First-principles data

GW (G₀W₀@LDA) run on cubic BaTiO₃ [Pm3̄m] finished: theoretical smallest direct gap = 3.286 eV; vs experiment: band gap 3.41 eV (thermal gap from high-temperature equilibrium conductivity (above 600 C), conductivity minimum vs PO2)
HSE run on trigonal GeSb₄Te₇ (remark: doubtful: the step to a band edge, which was taken from another method's bands, may not hold here) finished: theoretical smallest direct gap = 0.368 eV
PBE0@PBE run on Hf3 O8 Zr1 [Cmmm], pressurized to 15 GPa finished: theoretical smallest direct gap = 6.273 eV
HSE06@PBE run on Mo1 Se8 W3 [P6̄m2], ε = +3% along [112̄0], all other strain components zero finished: theoretical smallest direct gap = 1.748 eV
HSE run on N8 Si3 Zr3 [Imm2] finished: theoretical smallest direct gap = 2.304 eV
PBE+D3(BJ) run on tetragonal SnO, under biaxial strain of +1.6% in the (001) plane finished: theoretical smallest direct gap = 1.838 eV; vs experiment: unstrained SnO (P4/nmm): smallest direct gap 2.5 eV
PBE0 run on hexagonal Ge2Sb2Te5 [P-3m1] finished: theoretical smallest direct gap = 1.123 eV; vs experiment: optical gap 0.5 eV (hexagonal)
GFN1-xTB (tight binding) run on SnSi4C5 [P3m1], -2% uniaxial strain along [1-100] finished: theoretical smallest direct gap = 2.383 eV
GGA-PBEsol run on Al3 O6 Sc1 [Cm] finished: theoretical smallest direct gap = 4.304 eV
HSE run on Ge1 O2 Sn1 [Cmc2₁] finished: theoretical smallest direct gap = 2.922 eV
HSE06@PBE run on In3GaP2As2 [Cm] finished: theoretical smallest direct gap = 0.848 eV
WC run on Sc3In2N5 [R-3m], +3% biaxial strain in the (0001) plane finished: theoretical smallest direct gap = 2.023 eV
HSE06@PBE run on Mg1 O4 Si1 Zn1 [C2/m] finished: theoretical smallest direct gap = 5.318 eV
HSEsol run on Br2 P1 Pb1 Sc1 [P6̄m2] finished: theoretical smallest direct gap = 1.658 eV
HSE06@PBE run on trirutile-type MgTa₂O₆, ε = +3.6% along [001], all other strain components zero finished: theoretical smallest direct gap = 4.739 eV; vs experiment: MgTa2O6 (P42/mnm): optical gap 4.28 eV (at an unstated temperature, from the absorption edge in transmission, on a single crystal)
HSE06@PBE run on C6 Si5 Sn1 [P3m1], ε = +2% along [0001], all other strain components zero finished: theoretical smallest direct gap = 3.143 eV
GGA-PBEsol run on Ge2 Hf1 O8 Sn1 [Cmm2] finished: theoretical smallest direct gap = 1.789 eV
GGA-PBEsol run on Mo2 S1 Se2 Te1 [P3m1] finished: theoretical smallest direct gap = 0.851 eV
GGA-PBE run on Al4P3As [P-4m2], +2.25% biaxial strain in the (001) plane finished: theoretical smallest direct gap = 1.351 eV
HSEsol run on Cd2 S1 Te1 [P3m1] finished: theoretical smallest direct gap = 0.827 eV
PBE0 run on Cs1 I4 Sc1 [Cmmm] finished: theoretical smallest direct gap = 3.288 eV
LDA run on BiI3 [P-3], +3.6% biaxial strain in the (0001) plane, other dimensions held finished: theoretical smallest direct gap = 2.177 eV; vs experiment: unstrained BiI3 (R-3): smallest direct gap 1.96 eV (single crystal, spectroscopic ellipsometry)
HSEsol run on In1 N1, under +0.75% shear between [112̄0] and [0001] finished: theoretical smallest direct gap = 0.662 eV; vs experiment: unstrained In1 N1 (P63mc): band gap 0.7 eV (300 K, direct)
GFN1-xTB (tight binding) run on NaAg4Br5 [C2/m] finished: theoretical smallest direct gap = 2.207 eV